PaSbO5 (C2/c), (010)-oriented surface
functional: r2SCAN
IP: 7.2 eV

Y6TeO12 (R-3)
functional: DD-r²SCANH with spin-orbit coupling
minimum direct energy gap less the fundamental gap with the dielectric-dependent hybrid DD-r²SCANH: 0.15 eV

Tb16FeP15 (Im-3m)
functional: r2SCAN
atomic volume: 23 Å3/atom

CaPbI4 (C2/m)
functional: HSE06+D3
calculated smallest direct gap: 3.48 eV
calculated E_gap with SO coupling: 2.61 eV
density ρ: 5.32 g/cc
signed distance to the hull of all other phases (positive above): 1 meV/atom

AuCu3-type YPd3, neutral palladium vacancy (V(Pd)), under palladium-rich conditions
functional: PBEsol
formation enthalpy: 1.7 eV

Heusler Au2HfIn
functional: LDA
heat of formation: -0.5 eV per atom

sulvanite-type Cu3NbTe4 (P-43m), (100)-oriented surface
functional: the study of adsorption in HSE06+D4 (starting from r²SCAN's structures)
ΔE_ads of H (HSE06-D4): 0.90 eV

Hf3Zr2Al2Si2 (P21/c)
functional: r2SCAN
crystal binding energy relative to isolated atoms: 5.84 eV per atom
total DOS at the Fermi energy: 0.668 per eV per atom

MgZn3Te4 (I-42m)
functional: G0W0 with spin-orbit coupling
calculated band gap Eg: 2.6 eV
measured: MgZn3Te4 (alloy, F-43m): band gap 2.4 eV (UV-vis-NIR transmittance)

Hf16Ti16C32O (R3m), without spin polarization
functional: r2SCAN
density ρ: 9.08 g/cc
crystal binding energy relative to isolated atoms: 7.45 eV per atom
total DOS at the Fermi energy: 0.151 per eV per atom

ThAl4C4 (I4/m)
functional: r2SCAN
heat of formation: -0.3 eV per atom

cubic RuO4, (211)-oriented surface
functional: r2SCAN
surface energy σ: 0.1 J/m²